ZrTi3Si4 (Cm) by HSE06 hybrid DFT => heat of formation -0.84 eV per atom
theta-Al2O3 (C2/m) by MN12-L => computed electronic band gap 5.90 eV [experimental value: band gap 7.4 eV (θ)]
cubic perovskite TaNaO3 by HSE06 hybrid DFT => volume 12.2 Å^3/atom [experimental value: volume 12.15 Å³/atom (diffraction)]
monoclinic MgSr5Se4S2 (C2/m, no. 12) by evGW@r2SCAN => computed electronic band gap 4.11 eV
tetragonal BiSn3Cd2Au4Sb2 (I-42m, no. 121) by MACE-MPA-0 (machine-learned potential) => volume 25.8 Å^3/atom
monoclinic ordered Si0.5Ge0.5S2 (P2_1, no. 4) by rVV10 => Voigt–Reuss–Hill shear modulus 9.59 GPa, VRH-averaged elastic modulus E 24.69 GPa, highest Gamma-point phonon wavenumber of the calculated cell 535.1 cm-1, alloy formation enthalpy from the P21/c parent compounds SiS2 and GeS2 0.306 meV/atom, VRH Poisson's ratio 0.287
monoclinic HgPb3STe3 (Pm, no. 6) by r2SCAN-L => directionally averaged hole effective mass (harmonic mean) 0.341 m_e
monoclinic ordered In0.5Ga0.5P0.25Sb0.75 (Cm, no. 8), at 3 GPa by r2SCAN meta-GGA => cell length a 14.24 Å, cell length b 4.296 Å, unit-cell edge length c 7.448 Å, mass density 5.664 g/cm3, mean nearest-neighbour distance 2.524 Å
rhombohedral SnInAlSrO6 (R3, no. 146) by DFT (PBEsol) (remark: doubtful) => directionally averaged hole effective mass (harmonic mean) 2.724 m_e
trigonal Sn2AgIn2 (P3m1, no. 156) by DFT (PBEsol) => electronic density of states near the Fermi level (within about 0.2 eV) 0.479 states/eV per atom, free-carrier plasma energy averaged over all directions 7.390 eV, ab-plane unscreened plasma frequency 7.053 eV, ħω_p,c 8.021 eV, product of resistivity and electron mean free path, averaged over directions 9.982 10⁻¹⁶ Ω m², ρλ perpendicular to the c-axis 10.93 10⁻¹⁶ Ω m²
trigonal TlPbCsCl6 (P312, no. 149), +2% biaxial strain in the (11-20) plane by DFT (PBEsol) => volume 37.5 Å^3/atom
cubic PdZrBa2O6 (Fm-3m, no. 225) by DFT (PBEsol) (remark: doubtful) => directionally averaged hole effective mass (harmonic mean) 2.406 m_e
Zn2SnSiN4 (I-4), -1% biaxial strain in the (001) plane by DFT (PBEsol) => volume 11.6 Å^3/atom
tetragonal WLiRbO4 (I-4, no. 82) by PET-OMAD-S (machine-learned potential) => C44 7.94 GPa, VRH Poisson's ratio 0.266, longitudinal wave speed cL in a polycrystal 2.816 km s⁻¹, vt (polycrystal) 1.589 km s⁻¹, θD from elastic constants 198.9 K
Cs3Rb5S4 (Pm) by mBEEF => heat of formation -1.17 eV per atom
rhombohedral ordered HgS0.6Se0.2Te0.2 (R3m, no. 160) by Stillinger-Weber (force field) => C44 18.15 GPa, VRH Poisson's ratio 0.351, longitudinal wave speed cL in a polycrystal 3.221 km s⁻¹, vt (polycrystal) 1.542 km s⁻¹, θD from elastic constants 171.7 K